Simulation summary

Formula  Space group  System  Theory  Remark  Result  lab value
orthorhombic Cu2Zn  Cmcm  (001) facet, 7.4 Å film  DFT-PBEsol  doubtful  DOS within ~0.2 eV of E_F 0.299 states/eV per atom  -
monoclinic Fe5CoNi4  P2/m  (110) facet, 6.4 Å film  DFT-PBEsol  -  DOS within ~0.2 eV of E_F 0.982 states/eV per atom; spin polarization near the Fermi level -60.60 %; largest atomic spin magnetic moment 2.884 Bohr magnetons  -
bcc In  -  (001) facet, 17.2 Å film  DFT-PBE  -  DOS within ~0.2 eV of E_F 0.491 states/eV per atom  -
orthorhombic Fe2Co  Cmme  -  DFT-PBE  -  DOS within ~0.2 eV of E_F 1.047 states/eV per atom; spin polarization near the Fermi level -29.51 %; largest atomic spin magnetic moment 2.526 Bohr magnetons  -
cubic Mg2AuCd  Fm-3m  (110) facet, 4.7 Å film  WC  -  DOS within ~0.2 eV of E_F 0.385 states/eV per atom  -
WPt3  I4/mmm  (100) surface, 7.8 Å film  DFT-PBE  -  DOS within ~0.2 eV of E_F 0.641 states/eV per atom  -
orthorhombic Ti3VCN  Imm2  (100) facet, 8.1 Å film  DFT-PBE  -  DOS within ~0.2 eV of E_F 0.740 states/eV per atom  -
hexagonal FeSe  P63/mmc  -  DFT-PBEsol  -  DOS within ~0.2 eV of E_F 1.057 states/eV per atom; Fermi velocity averaged over the Fermi surface 2.844 10⁵ m/s; spin polarization near the Fermi level -37.34 %; largest atomic spin magnetic moment 1.799 Bohr magnetons  -
NiAs-type MoN  -  (10-10) facet, 10.0 Å film  DFT-PBE  -  DOS within ~0.2 eV of E_F 0.736 states/eV per atom  -
CsCl-type MgRh  Pm-3m  (110) surface, 8.8 Å film  rVV10  -  DOS within ~0.2 eV of E_F 0.902 states/eV per atom  -
rock-salt ScP  Fm-3m  (001) facet, 15.9 Å film  BLYP  -  DOS within ~0.2 eV of E_F 0.109 states/eV per atom  -
bcc Fe  Im-3m  -  DFT-PBEsol  -  DOS within ~0.2 eV of E_F 0.948 states/eV per atom; Fermi velocity averaged over the Fermi surface 4.168 10⁵ m/s; spin polarization near the Fermi level 44.40 %; largest atomic spin magnetic moment 2.071 Bohr magnetons  ordered moment = 2.2 μB (for Fe, neutron scattering)